Calculated properties

With BLYP, we obtain for orthorhombic Pb₃HfTi₂O₉ [Cmmm] (at p = 6 GPa) a volume of 13 Å^3/atom.
With DFT (PBE), we obtain for cubic anhydrous calcium sulfate [F4̄3m] (+1% axial strain in the [001] direction) a volume of 26 Å^3/atom. In the lab, unstrained CaSO4 (Cmcm) shows a volume of 12.76 Å³/atom (diffraction).
With DFT (PBEsol), we obtain for rhombohedral Ga₂NP [R3̄m] (lattice fixed to that of Al₂NP) an average nearest-neighbor distance of 2.221 Å and a mean Ga-site bond distance (CN = 6) of 2.288 Å.
With DFT (PBE), we obtain for NdNiO3 [Pm-3m] an E_form of -2.0 eV atom⁻¹.
With PBEsol+D3(BJ), we obtain for monoclinic silicon(IV) oxide [C2/c] (remark: doubtful) a mh* (harmonic average over directions) of 2.369 m_0.
With DFT (PBEsol), we obtain for Ti2NbMo3 [Cmmm] (+2.4% biaxial strain in the (001) plane) an a-axis lattice constant of 3.244 Å, a b lattice parameter of 4.681 Å, a c-axis lattice parameter of 12.67 Å, a crystallographic density Dx of 8.227 g/cm^3, an average nearest-neighbor distance of 2.646 Å and a minimum distance from Ti to its nearest neighbors of 2.617 Å.
With DFT (LDA), we obtain for monoclinic RuNiCu₂ [Cm] a DOS near EF (about ±0.2 eV) of 1.283 states/eV per atom, an average electron speed at the Fermi level of 2.015 10⁵ m/s and a largest on-site spin moment of 0.000 μ_B.
Calculations on trigonal CdZnS₂ [P3m1] with HSE06@PBE yield a calculated electronic band gap of 2.2 eV.
Calculations on tetragonal MnCoS [P4₂/mmc] with BLYP yield a DOS near EF (about ±0.4 eV) of 0.770 states/eV per atom, a degree of spin polarisation around EF of 15.85 % and a largest on-site spin moment of 3.345 μ_B.
With optB86b-vdW, we obtain for MgNi2-type TaCo₂ a DOS near EF (about ±0.4 eV) of 1.381 states/eV per atom and a largest on-site spin moment of 0.004 μ_B.
With DFT (LDA), we obtain for monoclinic TiNbN₂ [P2/m] a mean Ti-site bond distance (CN = 6) of 2.103 Å.
Calculations on tetragonal K₂TaNbO₆ [P4/mmm] (at p = 15 GPa) with DFT (LDA) yield a volume of 12 Å^3/atom.
Calculations on orthorhombic V₂NbMoO₈ [Cmmm] (-2% (100) biaxial strain) with DFT (PBE) yield a DOS near EF (about ±0.4 eV) of 0.477 states/eV per atom, a degree of spin polarisation around EF of 46.12 %, a largest on-site spin moment of 1.313 μ_B, a strain energy of 15.21 meV/atom and an avg. in-plane stress (+ = tension) of -11.59 GPa.
Calculations on hexagonal ZrSe [P6₃/mmc] (lattice fixed to that of ZrTe) with MACE-MPA-0 (machine-learned potential) yield a lowest zone-centre optic mode frequency (negative when imaginary) of 85.23 1/cm.
With DFT (LDA), we obtain for hexagonal Cd₃B₂Sn₃C₂ [P6̄m2] (remark: doubtful: it includes the strain energy of another functional's geometry) an E_form of 1.0 eV atom⁻¹.
With PBE+D3(BJ), we obtain for a sheet of GeSSe (-2% biaxial strain in its plane) a strain energy of 8.639 meV/atom and an average in-plane stress (tensile positive) of -2.027 N/m.
With DFT (PBEsol), we obtain for hexagonal nickel monoaluminide [P6₃/mmc] (remark: doubtful) an average electron speed at the Fermi level of 5.876 10⁵ m/s.
With DFT (PBE), we obtain for tetragonal lithium nickel dioxide [P4/mmm] a DOS near EF (about ±0.2 eV) of 0.715 states/eV per atom, an average electron speed at the Fermi level of 3.419 10⁵ m/s, a degree of spin polarisation around EF of -6.68 % and a largest on-site spin moment of 0.094 μ_B.
Calculations on orthorhombic GeSi₃C₄ [Pmm2] with r²SCAN+rVV10 yield a calculated electronic band gap of 0.0 eV.
Calculations on tetragonal MgZnO₂ [I4̄2d] (+1% (100) biaxial strain) with GW (G0W0 from PBE) yield a calculated electronic band gap of 3.8 eV. As measured, Mg0.5Zn0.5O (alloy) has a band gap of 4.5 eV (film).
With DFT (PBEsol), we obtain for a sheet of GeSb2Te4 an effective mass of electrons of 0.08 m_0.
Calculations on Sc4InAl2GaN8 [P2/m] (-1% uniaxial strain along [010]) with DFT (PBEsol) yield a calculated minimum vertical band gap of 0.739 eV.
Calculations on tetragonal MoFeCo₃Cu₃ [P4̄m2] with EAM (force field) yield a volume of 12 Å^3/atom.
With DFT (PBEsol), we obtain for orthorhombic hafnium monosilicide [Cmmm] a DOS near EF (about ±0.2 eV) of 0.425 states/eV per atom.